[r²SCAN+rVV10 with independent particles and r²SCAN+rVV10's gap, where absorption reaches 1 per μm] rubidium hexaiodoplatinate [Fm-3m] (remark: by direct transitions alone, 0.72 eV above the indirect gap): photon energy at which the absorption coefficient reaches 1 μm⁻¹ = 1.17 eV
[DFT (r2SCAN)] Al2Be2Y [Imma]: ρ = 3.41 g/cm3, energy above the lowest-energy combination of other phases = 161 meV atom⁻¹, cohesive energy (E_coh) = 4.01 eV atom⁻¹, DOS at E_F = 0.35 per eV per atom
[r²SCAN+rVV10] Bi4O7 [P-1]: lowest zone-center optical phonon frequency = 55 1/cm, ω_max(Γ) with LO–TO splitting = 657 1/cm, average frequency of the IR-active modes = 97 1/cm
[DFT (r2SCAN)] Heusler Ni2HfAl [Fm-3m]: formation energy = -0.6 eV atom⁻¹ [expt.: formation enthalpy = -232.8 kJ/mol (high-temperature direct synthesis calorimetry)]
[r²SCAN+rVV10] N3Nd2Tc [Immm]: ρ = 8.12 g/cm3, energy above the lowest-energy combination of other phases = 19 meV atom⁻¹, DOS at E_F = 0.21 per eV per atom
[r²SCAN+rVV10] As2Ge4Te7 [R-3m]: conduction-band density of states effective mass = 1.10 m_0, electron effective mass in the lightest direction = 0.11 m_0, heaviest principal electron mass = 0.66 m_0, energy separation to the next conduction band at the CBM = 0.45 eV, m*_DOS,h = 0.19 m_0, lowest hole effective mass in any crystal direction = 0.09 m_0
[hybrid DFT (HSE06)] AlAsO6Sn [P312]: calculated band gap = 3.7 eV
[linear response in PBEsol] Ba2Pd [P-3m1]: EPC constant λ = 0.12